Simulation summary

MACE-MPA-0+D3(BJ) (machine-learned potential) run on Hf3PtS3Se5 (space group P3m1) finished: C44 = 7.76 GPa, ν (Hill average) = 0.289
SevenNet-0 (machine-learned potential) run on tetragonal NiAgRu2 (space group P4mm) finished: C44 = 71.10 GPa, ν (Hill average) = 0.399, longitudinal wave speed c_L in a polycrystal = 4.748 km/s, shear sound speed (polycrystalline) = 1.946 km/s, θ_D^el = 271.2 K
PET-OMat-S (machine-learned potential) run on rhombohedral CoPtNi2 (space group R-3m) finished: C44 = 78.09 GPa, ν (Hill average) = 0.300, longitudinal wave speed c_L in a polycrystal = 5.223 km/s, shear sound speed (polycrystalline) = 2.791 km/s, θ_D^el = 401.9 K
PBEsol run on B2 CoAl (space group Pm-3m) finished: C44 = 152.4 GPa, shear sound speed (polycrystalline) = 4.329 km/s, θ_D^el = 638.3 K [expt.: Debye temperature 630 K (calorimetric, adiabatic low-temperature calorimetry)]
PET-OMAD-S (machine-learned potential) run on trigonal LuAlP2 (space group P3m1) finished: C44 = 8.35 GPa, ν (Hill average) = 0.393
SCAN run on rock-salt VC (space group Fm-3m) finished: C44 = 242.9 GPa, ν (Hill average) = 0.207, longitudinal wave speed c_L in a polycrystal = 10.63 km/s, shear sound speed (polycrystalline) = 6.464 km/s, θ_D^el = 1026 K [expt.: Poisson's ratio 0.22 (298 K)]
MACE-MPA-0 (machine-learned potential) run on rhombohedral Mg5Cd2O7 (space group R-3m) finished: C44 = 69.57 GPa
PBEsol run on tetragonal Ga3P2Sb (space group I-4m2), in the Ga3As2Sb lattice finished: C44 = 45.89 GPa, ν (Hill average) = 0.172, longitudinal wave speed c_L in a polycrystal = 4.696 km/s, shear sound speed (polycrystalline) = 2.956 km/s, θ_D^el = 333.0 K
PBEsol run on tetragonal MgHg4S5 (space group I-4m2) finished: C44 = 24.35 GPa, ν (Hill average) = 0.376, longitudinal wave speed c_L in a polycrystal = 3.501 km/s, shear sound speed (polycrystalline) = 1.559 km/s, θ_D^el = 179.4 K
MACE-MPA-0+D3(BJ) (machine-learned potential) run on hexagonal HgZnS2 (space group P6_3mc) finished: C44 = 16.68 GPa, ν (Hill average) = 0.361, longitudinal wave speed c_L in a polycrystal = 3.910 km/s, shear sound speed (polycrystalline) = 1.826 km/s, θ_D^el = 216.6 K
PET-OMat-S (machine-learned potential) run on KMgBi (space group P4/nmm) finished: C44 = 9.85 GPa, ν (Hill average) = 0.241, longitudinal wave speed c_L in a polycrystal = 2.836 km/s, shear sound speed (polycrystalline) = 1.655 km/s, θ_D^el = 167.5 K [expt.: Debye temperature 212 K (single crystal, calorimetric, T^3 term of heat capacity)]
PET-OMat-S (machine-learned potential) run on Cs6CdZnCl10 (space group I-42m) finished: C44 = 7.57 GPa, ν (Hill average) = 0.280, longitudinal wave speed c_L in a polycrystal = 2.326 km/s, shear sound speed (polycrystalline) = 1.285 km/s, θ_D^el = 127.2 K